DFT results

| formula | symmetry | functional | cell volume per atom [Å^3/atom] | lab value |
|---|---|---|---|---|
| GdPt2Si2 | #129 | r²SCAN | 17.3 | volume = 17.17 Å³/atom (diffraction) |